Benchmark for claudetite (As2O3) (P21/c)

Band gap
- measured: 4.0 eV (monoclinic)
- calculated, DFT-PBE: 4.08 eV
- calculated, DFT-HSE06: 5.02 eV
- calculated, DFT (LDA): 3.65 eV
- calculated, LAK, on the r²SCAN+rVV10 structure: 4.35 eV
- calculated, vdW-DF3-opt2: 3.78 eV
- calculated, DFT-r2SCAN: 4.33 eV
- calculated, DFT-PBEsol: 3.81 eV
- calculated, DD-RSH-CAM with spin-orbit coupling, on the r²SCAN+rVV10 structure: 6.19 eV
- calculated, HSE06, on the r²SCAN+rVV10 structure: 5.02 eV
- calculated, vdW-DF2: 3.68 eV
- calculated, r²SCANh: 5.09 eV
- calculated, r²SCAN with spin-orbit coupling, on the r²SCAN+rVV10 structure: 4.23 eV
- calculated, PBE0: 6.12 eV
- calculated, TASK: 5.03 eV

Volume
- measured: 16.25 Å³/atom (100 K, diffraction)
- calculated, PET-OMATPES (a learned potential that was trained on r²SCAN), at its own relaxed structure and not DFT's: 15.9 Å³/atom
- calculated, MS2: 16.72 Å³/atom
- calculated, DFT-PBE: 18.96 Å³/atom
- calculated, r²SCANh: 16.27 Å³/atom
- calculated, DFT-PBEsol: 15.68 Å³/atom
- calculated, PBE+D3: 15.76 Å³/atom
- calculated, PET-OMat (a learned potential that was trained on PBE), at its own relaxed structure and not DFT's: 18.53 Å³/atom
- calculated, DFT (LDA): 14.26 Å³/atom
- calculated, DFT-HSE06: 18.26 Å³/atom
- calculated, revPBE+D3: 15.4 Å³/atom
- calculated, DFT-r2SCAN: 16.3 Å³/atom
- calculated, PBE0: 18.2 Å³/atom
- calculated, revTPSS: 16.74 Å³/atom
- calculated, HSE06+D3: 15.25 Å³/atom

Bulk modulus
- measured: 21 GPa (synchrotron powder diffraction in helium to 30 GPa)
- calculated, r²SCAN+D4: 20 GPa
- calculated, r²SCAN+rVV10: 22 GPa